DFT results

1. Zn₂MoO₇Te [#4], r2SCAN-optimized structure: r2SCANh calculated least direct gap 4.62 eV
2. 3C-GaP, r2SCAN-optimized structure: G0W0@PBE calculated least direct gap 2.65 eV; vs experiment: smallest direct gap 2.78 eV (zincblende, 300 K, at zone centre)
3. tetragonal CsAuCl3 perovskite [I4/mmm], on the r2SCAN+rVV10 structure: G0W0@r2SCAN, plus r2SCAN's shift by spin-orbit coupling calculated least direct gap 1.15 eV
4. olivine-type Mg₂GeSe₄, r2SCAN-optimized structure: PBE0 calculated least direct gap 3.25 eV; vs experiment: band gap 2.02 eV (orthorhombic, single crystal)
5. Cs2NaBiCl6 [Fm-3m], on the r2SCAN+rVV10 structure: G0W0@PBE calculated least direct gap 6.09 eV
6. beta-GaN: DFT (PBEsol) calculated least direct gap 1.70 eV; vs experiment: band gap 3.3 eV (cubic)
7. rock-salt KF: MS2 calculated least direct gap 6.55 eV; vs experiment: band gap 10.7 eV (rocksalt)
8. ordered Ba₀.₆Sr₀.₄TiO₃ [#12], r2SCAN-optimized structure: mTASK calculated least direct gap 2.93 eV; vs experiment: Ba0.6Sr0.4TiO3 (alloy, Pm-3m): smallest direct gap 3.55 eV (film, optical transmission)